First-principles data

Ba3Br2F4 (space group #139)
functional: r2SCAN shifted to the HSE06 gap
refractive index at 589 nm (E ⊥ c): 1.72
RI at 589 nm (along c): 1.70

Ba3GaAs3 (space group #62)
functional: r2SCAN+rVV10 shifted to the HSE06 gap
refractive index n along [100] at λ = 589 nm: 3.51
nb(589 nm): 3.78
RI at 589 nm (along c): 3.47

CuZnP4O12 (space group C2/c)
functional: r2SCAN shifted to the HSE06 gap
refractive index n at 589 nm for polarisation normal to (100): 1.58
nb(589 nm): 1.62
RI at 589 nm (along c): 1.65

NaCaPaS4 (space group Imma)
functional: r2SCAN+rVV10 shifted to the HSE06 gap
refractive index n along [100] at λ = 589 nm: 2.15
nb(589 nm): 2.38
RI at 589 nm (along c): 2.37

KMgNiAtO6 (space group P312)
functional: r2SCAN+U shifted to the HSE06 gap
refractive index at 589 nm (E ⊥ c): 1.98
RI at 589 nm (along c): 1.75

Co7Sb2O12 (space group #5)
functional: r2SCAN+U shifted to the HSE06 gap
589 nm index of refraction with vibration direction approximately normal to (100): 2.04
nb(589 nm): 2.06
refractive index at 589 nm at 7° to the c axis: 2.09

RaLu2F8 (space group C2/m)
functional: r2SCAN shifted to the HSE06 gap
refractive index at 589 nm at 46° to the c axis: 1.57
refractive index n at 38° from [100] (λ = 589 nm): 1.58
nb(589 nm): 1.59

κ-aluminum oxide
functional: r2SCAN shifted to the HSE06 gap
refractive index n along [100] at λ = 589 nm: 1.71
nb(589 nm): 1.71
RI at 589 nm (along c): 1.70
expt.: Al2O3 (sapphire, R-3c): refractive index = 1.76 (single crystal, at 1000 nm, in the basal plane), refractive index = 1.77 (single crystal, at 500 nm, along c)

LiSrCeS3 (space group Pnma)
functional: r2SCAN shifted to the HSE06 gap
refractive index n along [100] at λ = 589 nm: 2.26
nb(589 nm): 2.24
RI at 589 nm (along c): 2.26

Cs2SiTeSeS (space group #12)
functional: r2SCAN+rVV10 shifted to the HSE06 gap
nb(589 nm): 1.99
refractive index n at 50° from [100] (λ = 589 nm): 2.14
refractive index at 589 nm at 14° to the c axis: 2.26

Cs2HgGeTe4 (space group #121)
functional: r2SCAN+rVV10 shifted to the HSE06 gap
refractive index at 589 nm (E ⊥ c): 3.10
RI at 589 nm (along c): 3.56

Eu8(CN)(CN2)3I9 (space group #156)
functional: r2SCAN+rVV10 shifted to the HSE06 gap
refractive index at 589 nm (E ⊥ c): 2.15
RI at 589 nm (along c): 2.16

benitoite (BaTiSi3O9)
functional: r2SCAN shifted to the HSE06 gap
refractive index at 589 nm (E ⊥ c): 1.75
RI at 589 nm (along c): 1.77
expt.: refractive index = 1.757 (at 589 nm, in the basal plane, visible-light mineral optics), refractive index = 1.8 (benitoite, at 589 nm, along c)

lead germanate (space group #143)
functional: r2SCAN shifted to the HSE06 gap
refractive index at 589 nm (E ⊥ c): 2.11
RI at 589 nm (along c): 2.12
expt.: refractive index = 2.116 (single crystal, at 633 nm, in the basal plane), refractive index = 2.142 (mean index)

cadmium iodate (space group #19)
functional: r2SCAN+rVV10 shifted to the HSE06 gap
refractive index n along [100] at λ = 589 nm: 2.07
nb(589 nm): 2.11
RI at 589 nm (along c): 2.07

Li2PdTeO6 (space group #146)
functional: r2SCAN shifted to the HSE06 gap
refractive index at 589 nm (E ⊥ c): 2.36
RI at 589 nm (along c): 2.10